Q: What does LDA give for ordered Sc0.75Al0.25N [P-43m]?
A: The mean atomic volume is 12.9 Å³/atom.

Q: What does PBEsol give for Ti2FeIr [Fm-3m]?
A: The mean atomic volume is 13.7 Å³/atom.

Task: estimate the PBEsol result for Ta4Co5 [I4/mmm].
Answer: mean atomic volume 13.3 Å³/atom

Q: What does LDA give for 1T-PtS2 [P-3m1] (remark: doubtful: it relaxed to a cell whose proportions differ from the given one's by over 8%)?
A: The mean atomic volume is 16.4 Å³/atom.
Measurements on PtS2 (P-3m1) find a volume of 18.26 Å³/atom (diffraction).

Task: estimate the PBEsol result for Sc4FeCo3 [Fmmm] (remark: doubtful: it relaxed to a cell whose proportions differ from the given one's by over 8%).
Answer: mean atomic volume 14.5 Å³/atom

Task: estimate the MACE-MPA-0 (machine-learned potential) result for RhPt2Cu2Ni3 [C2/m].
Answer: mean atomic volume 12.9 Å³/atom

Task: estimate the PET-OMat-S (machine-learned potential) result for Sc5AgSe4S4 [Imm2].
Answer: mean atomic volume 23.8 Å³/atom

Q: What does BEEF-vdW give for Ca3Ag3PSb2 [P-62m]?
A: The mean atomic volume is 24.4 Å³/atom.

Q: What does HSE06 give for Ti3MoCu2 [P4/mmm]?
A: The mean atomic volume is 14.9 Å³/atom.

Task: estimate the PBEsol result for ordered Mg0.75Zn0.25Ge0.5Si0.5O3 [P1].
Answer: mean atomic volume 10.6 Å³/atom

Q: What does r2SCAN give for Co3PdNi6 [P21/m]?
A: The mean atomic volume is 11.1 Å³/atom.

Task: estimate the PET-OMat-S+D3(BJ) (machine-learned potential) result for rhombohedral NdOF [R-3m].
Answer: mean atomic volume 14.9 Å³/atom
When NdOF (R-3m) is measured, the volume is 14.74 Å³/atom (diffraction).

Q: What does rVV10 give for NbSeSI2 [P-1]?
A: The mean atomic volume is 30.0 Å³/atom.

Task: estimate the r2SCAN result for CdTa2O6 (cadmium metatantalate) [C2/m].
Answer: mean atomic volume 13.4 Å³/atom

Task: estimate the PET-OMAD-S (machine-learned potential) result for Pd4AuSn [C2/m].
Answer: mean atomic volume 15.7 Å³/atom

Q: What does GFN1-xTB (tight binding) give for WSeS (tungsten sulfoselenide) [Cm] (remark: doubtful: it relaxed to a cell whose proportions differ from the given one's by over 8%)?
A: The mean atomic volume is 17.8 Å³/atom.